Computed values

1. Mo8TaW2 [C2/m, monoclinic]: DFT (PBEsol) lowest optical phonon at the zone centre (negative if imaginary) 132.4 cm⁻¹
2. KLuTe2 [R-3m, rhombohedral]: DFT (PBEsol) (remark: without LO-TO splitting) top optical phonon 147 cm-1
3. Cr2GdGe2 [I4/mmm, tetragonal], on the lattice of NpCr2Ge2: DFT (r2SCAN) net moment 1.4 μB/atom
4. HfTi7O16 [P1], +2% uniaxial strain along [001]: PET-MAD-S 1.6 (machine-learned potential) energy relative to the unstrained cell 2.164 meV/atom, uniaxial stress, positive in tension 3.283 GPa
5. Lu2S3 [Pnma, orthorhombic], on the lattice of Bi2S3: rev-vdW-DF2 calculated band gap 1.7 eV; vs expt.: unstrained Lu2S3 (R-3c): band gap 3.44 eV (295 K, optical absorption edge)
6. NiSbZr [Cmcm, orthorhombic]: SCAN+rVV10 density of states within about 0.2 eV of the Fermi level 0.612 states/eV per atom
7. CoPd3 [P6_3/mmc, hexagonal], +1.5% biaxial strain in the (0001) plane, other dimensions held: DFT (r2SCAN) density of states within about 0.2 eV of the Fermi level 1.111 states/eV per atom, spin polarisation near the Fermi level -76.51 %, largest spin moment on one atom 2.299 μB; vs expt.: unstrained CoPd3 (phase not stated): ordered moment 1.92 μB (for Co, neutron diffraction)
8. Ba4CuAuSb2 [P4/mmm], on the lattice of Ba4CuAuAs2: hybrid DFT (HSE06) calculated smallest direct gap 0.923 eV, hole mass (harmonic mean over directions) 0.129 m_e